DFT results

Within DFT (LDA), PbS [P6_3mc, #186] is found to have a volume per atom of 30.0 Å³/atom. Experiment gives PbS (Fm-3m) a volume of 25.91 Å³/atom (150 K, diffraction).
ordered Sb2Se1.5Te1.5 [P-1, #2] (+2% equibiaxial strain in (001)) was studied in r²SCAN+D3(BJ), where its volume per atom equals 30.5 Å³/atom.
Within DFT-PBEsol, NaKClI [R3m] (at 2 GPa) is found to have a volume per atom of 28.8 Å³/atom.
Within MACE-MPA-0+D3(BJ) (machine-learned potential), B3P2As [I-4m2, #119] (+1% [100] uniaxial strain) is found to have a volume per atom of 12.1 Å³/atom.
OsFeSb3As [Pm] (-3% uniaxial strain along [010]) was studied in DFT-PBEsol, where its volume per atom equals 18.8 Å³/atom.
Within MACE-MPA-0 (machine-learned potential), corundum V2O3 [R-3c, #167] (at a pressure of 2 GPa) (remark: doubtful: it relaxed to a cell whose proportions differ from the given one's by over 8%) is found to have a volume per atom of 10.5 Å³/atom. When V2O3 (R-3c) at ambient pressure is measured, the volume is 9.88 Å³/atom (diffraction).
PbGeTi2O6 [I4mm] was studied in DFT-PBE, where its volume per atom equals 14.0 Å³/atom.
Within DFT-PBEsol, NbCsO3 [Amm2, #38] is found to have a volume per atom of 17.0 Å³/atom. When NbCsO3 (P21/c) is measured, the volume is 18.67 Å³/atom (diffraction).
GeSb2Se2Te2 [Imm2, #44] was studied in DFT-PBEsol, where its volume per atom equals 28.6 Å³/atom.
Al2MgO4 [R3m, #160] was studied in DFT (LDA), where its volume per atom equals 9.2 Å³/atom. In the lab, Al2MgO4 (Fd-3m) shows a volume of 9.45 Å³/atom (diffraction).
ordered Si0.5Ge0.5 [P3m1, #156] (+1.2% equibiaxial strain in (0001)) was studied in Tersoff (force field), where its volume per atom equals 21.7 Å³/atom.
19H-SiC [P3m1, #156] (-1.2% equibiaxial strain in (0001)) was studied in CHGNet 0.3.0+D3(BJ) (machine-learned potential), where its volume per atom equals 10.1 Å³/atom. Experiment gives unstrained SiC (P3m1) a volume of 10.34 Å³/atom (diffraction).
Within PET-OMAD-S+D3(BJ) (machine-learned potential), CdZnS2 [P3m1] is found to have a volume per atom of 21.3 Å³/atom.
kochkarite (Bi4PbTe7) [P-3m1, #164] (+1.6% [11-20] uniaxial strain) was studied in GFN1-xTB (tight binding), where its volume per atom equals 30.3 Å³/atom.
Within rigid-ion Morse (force field), SnZr2SrBa2O9 [P3m1, #156] (+1% equibiaxial strain in (0001)) is found to have a volume per atom of 14.5 Å³/atom.
Within DFT-PBEsol, α-KHF2 [I4/mcm, #140] (-0.75% [110] uniaxial strain) is found to have a volume per atom of 13.3 Å³/atom. In experiments on unstrained KHF2 (I4/mcm), the volume is 13.68 Å³/atom (diffraction).
Within PBE+D3, ordered HgSe0.5Te0.5 [R3m, #160] (at a pressure of 3 GPa) is found to have a volume per atom of 30.7 Å³/atom.
Within PET-OMAD-S (machine-learned potential), Sc4AlInN6 [C2] is found to have a volume per atom of 10.9 Å³/atom.
ScInCu2O4 [P2/m, #10] was studied in MACE-MPA-0 (machine-learned potential), where its volume per atom equals 13.8 Å³/atom.
K3SbTe4 [I-43m, #217] was studied in SCAN, where its volume per atom equals 38.7 Å³/atom.
Sc2MgC2 [P-6m2, #187] (+1% equibiaxial strain in (0001)) was studied in revTPSS, where its volume per atom equals 16.0 Å³/atom.
CaGe2 [Cmmm, #65] was studied in MACE-MPA-0 (machine-learned potential) (remark: doubtful: it relaxed to a cell whose proportions differ from the given one's by over 8%), where its volume per atom equals 24.0 Å³/atom.
AlNaK2As2 [Ibam, #72] was studied in PET-MAD-S 1.6+D3(BJ) (machine-learned potential), where its volume per atom equals 26.2 Å³/atom.
Within DFT-PBE, Zn4Cd2PbSnTe8 [Pm, #6] (+2.4% equibiaxial strain in (010)) is found to have a volume per atom of 34.9 Å³/atom.
NiFe2B3 [Cmcm, #63] was studied in DFT-PBE, where its volume per atom equals 7.9 Å³/atom.
Within DFT-PBEsol, SnZnSc2O6 [P-6m2, #187] (at a pressure of 2 GPa) is found to have a volume per atom of 11.8 Å³/atom.
Within DFT-PBEsol, CoBiO3 [R3c, #161] is found to have a volume per atom of 10.9 Å³/atom.
anti-Ruddlesden-Popper Sr4Sb2O [I4/mmm, #139] was studied in vdW-DF2, where its volume per atom equals 32.4 Å³/atom.
W2MoGeSi5 [Cm] was studied in DFT-r2SCAN, where its volume per atom equals 13.7 Å³/atom.
Within PW91, Sn5Si3 [P3m1] (+0.75% biaxial strain in the (0001) plane) is found to have a volume per atom of 30.8 Å³/atom.
WVSe2Te2 [P3m1, #156] was studied in rev-vdW-DF2, where its volume per atom equals 22.8 Å³/atom.
Within PBE+D3(BJ), Sb2Te3 [R-3m, #166] (at a pressure of 6 GPa) is found to have a volume per atom of 28.3 Å³/atom. When Sb2Te3 (R-3m) at ambient pressure is measured, the volume is 31.97 Å³/atom (302 K, diffraction).